Simulation summary

We ran HSE06, as a correction to r2SCAN on the (1 2 1) facet of Cs₄TlPb₂BiF₁₂ (P-1, triclinic) and found that its ionisation energy calculated with HSE06 is 5.65 eV and its E_vac − E_C (HSE06) is 1.71 eV.

We ran r2SCAN meta-GGA on the (0 1 0) facet of Nd₄SnBiON (Pmn2₁, orthorhombic) (remark: on (010), N next to Nd, H to N and Nd) and found that its E_a(NH₃* dissociation, r2SCAN) is 0.63 eV and its NH₃ dissociation TS energy (r2SCAN) is -0.35 eV.

When Lu₂SiO₅ (P2₁/c, monoclinic) is calculated with r2SCAN+rVV10, the magnetic moment per atom is 0.0 μB per atom.

When K₃TlNbO₃F₃ (P4mm, tetragonal) is calculated with r2SCAN+rVV10, the calculated band-gap energy is 2.1 eV.

We ran r2SCAN meta-GGA on Rb₂TeO₄ (C2/m, monoclinic) and found that its hole self-trapping energy is 0.95 eV and its energy of the self-trapped hole level above the valence band maximum is 2.57 eV.

When LaCuOSe (P4/nmm, tetragonal) is calculated with r2SCAN meta-GGA, the ΔH_f is -2.2 eV atom⁻¹.

When ThCr2Si2-type SrCo2Si2 (I4/mmm) is calculated with GGA-PBEsol, the V/N is 16 Å³/atom.

We ran band alignment (HSE06, as a correction to r2SCAN+rVV10) on the (1 0 0) facet of Si-I and found that its HER driving force of conduction-band electrons at pH 7 from HSE06 is -0.22 eV, its band-edge overpotential for oxygen evolution χ(O₂) at pH 7 (HSE06) is 0.12 eV and its HSE06 limiting driving force for water splitting at pH 7 on the most stable surface is -0.22 eV.

We ran r2SCAN meta-GGA on Sr₃V₂O₈ (R-3m, rhombohedral) and found that its V/N is 14 Å³/atom. In experiments on Sr3V2O8 (R-3m), the volume is 14.10 Å³/atom (diffraction).

When ReAu11Bi6Sb12Te6 (P-3) is calculated with r2SCAN meta-GGA, the ΔH_f is 0.0 eV atom⁻¹.

We ran r2SCAN meta-GGA on olivine-type Ca₂SiS₄ and found that its ΔH_f is -1.8 eV atom⁻¹.

We ran HSE06 hybrid DFT on ZnAl₂Te₄ (I-4, tetragonal) and found that its calculated band-gap energy is 2.5 eV.

When Co₁₆Al₁₄SiB (Cm, monoclinic) is calculated with GGA-PBEsol, the elastic shear modulus is 108 GPa and the Young's modulus is 274 GPa.

We ran r2SCAN meta-GGA on the (0 1 0) facet of Al₂Te₃ (Cc, monoclinic) (remark: perhaps lowered by a distortion) and found that its E_surf is 0.4 J/m².

We ran DFT-LDA on the (1 1 1) facet of La₇Hf (Fm-3m, cubic) and found that its E_surf is 0.9 J/m².

We ran HSE06 hybrid DFT on CsTi₂O₄F (Pna2₁, orthorhombic) and found that its magnetic moment per atom is 0.0 μB per atom.

When Ag3Ge5P6 (I-43m) is calculated with r2SCAN+rVV10, the magnetic moment per atom is 0.0 μB per atom.

When Ba₃O(O₂)₂ (I4/mmm, tetragonal) is calculated with r2SCAN meta-GGA, the calculated band-gap energy is 1.5 eV.

We ran r2SCAN meta-GGA on the (110) surface of Cd23PtSe24 (C2/m) and found that its E_surf is 0.4 J/m².

When Cs3CuWS5 (Pnma) is calculated with r2SCAN+rVV10, the magnetic moment per atom is 0.0 μB per atom.

We ran r2SCAN meta-GGA on Pd₂PtAl₆ (P-3m1, trigonal) and found that its mass density is 6.14 g cm⁻³, its energy relative to competing phases is 30 meV/atom, its cohesive energy (E_coh) is 4.68 eV atom⁻¹ and its density of states at the Fermi energy is 0.37 per eV per atom.

When AgAl₂₄O₃₆ (P2/m, monoclinic) is calculated with r2SCAN meta-GGA, the maximum atomic magnetic moment μ_max is 0.28 μB, the saturation magnetization is 0.00 T and the ferromagnetic stabilization energy relative to the lowest competing magnetic order is -21.6 meV per magnetic atom.

We ran r2SCAN+rVV10 on BaMn2Bi2 (I4/mmm) and found that its elastic shear modulus is 19 GPa and its Young's modulus is 50 GPa.

We ran r2SCAN+rVV10 on CuCrP2S6 (P21/c) and found that its ΔH_f is -0.5 eV atom⁻¹.